Task: estimate the GGA-PBEsol result for CdMgSSe (No. 25) (at 1 GPa) (remark: without LO-TO splitting).
Answer: highest-frequency Γ mode without LO–TO splitting 346 cm⁻¹

Task: estimate the TPSS result for intermetallic Rh2CdGa3 (No. 69).
Answer: electronic density of states near the Fermi level (within about 0.2 eV) 0.465 states/eV per atom

Q: What does PET-OMAD-S (machine-learned potential) give for ScAlN2 (scandium aluminum nitride) (No. 12) (-1% uniaxial strain along [100])?
A: The strain energy is 1.358 meV/atom and the uniaxial stress (tension positive) is -4.426 GPa.

Task: estimate the r2SCAN+D3(BJ)-ATM result for Mg2GeO4 (magnesium orthogermanate) (No. 164).
Answer: electron effective mass 0.40 mₑ

Task: estimate the PET-OMAD-S (machine-learned potential) result for CdZnSSe (No. 26).
Answer: cell volume per atom 23.4 Å³ per atom

Task: estimate the LDA result for CsAg2TlCl4 (P2/m) (remark: doubtful: it relaxed to a cell whose proportions differ from the given one's by over 8%).
Answer: cell volume per atom 25.1 Å³ per atom

Q: What does PET-OMat-S+D3(BJ) (machine-learned potential) give for AlGaTe3 (aluminum gallium telluride) (No. 36)?
A: The cell volume per atom is 28.6 Å³ per atom.

Task: estimate the PET-OMat-S (machine-learned potential) result for intermetallic NbRu2 (No. 139).
Answer: G_Hill 69.39 GPa, polycrystalline Young's modulus (Hill) 189.4 GPa, C11 408.5 GPa, C12 106.1 GPa, C13 187.1 GPa and C33 320.9 GPa

Q: What does PET-OMat-S (machine-learned potential) give for Lu2NiZnSi2 (lutetium nickel zinc silicide) (No. 25)?
A: The formation enthalpy is -0.69 eV atom⁻¹.

Task: estimate the rev-vdW-DF2 result for intermetallic La2YTi (No. 47).
Answer: cell volume per atom 29.1 Å³ per atom

Task: estimate the r²SCAN result for Ag2PbTe3 (Imm2).
Answer: electronic density of states near the Fermi level (within about 0.2 eV) 0.303 states/eV per atom

Task: estimate the HSE result for YAl2N3 (yttrium aluminum nitride) (No. 44).
Answer: calculated bandgap energy 2.95 eV

Q: What does GGA-PBEsol give for AgAcOSe (No. 129)?
A: The minimum optical phonon frequency ω_min at the Γ point (imaginary modes negative) is 46.68 cm⁻¹.

Q: What does r²SCAN give for intermetallic VAl (No. 63)?
A: The electronic density of states near the Fermi level (within about 0.2 eV) is 0.571 states/eV per atom, the ⟨v_F⟩ is 3.078 10⁵ m/s, the direction-averaged Drude plasma frequency is 3.515 eV and the directionally averaged resistivity–mean free path product is 15.99 10⁻¹⁶ Ω m².

Task: estimate the GGA-PBEsol result for Ga6Sb5N (No. 157).
Answer: cell volume per atom 24.7 Å³ per atom

Q: What does HISS give for AgGaSe2 (silver gallium diselenide) (No. 115)?
A: The calculated bandgap energy is 1.39 eV.
Experiment gives AgGaSe2 (I-42d) a band gap of 1.76 eV (powder, room-temperature reflectance).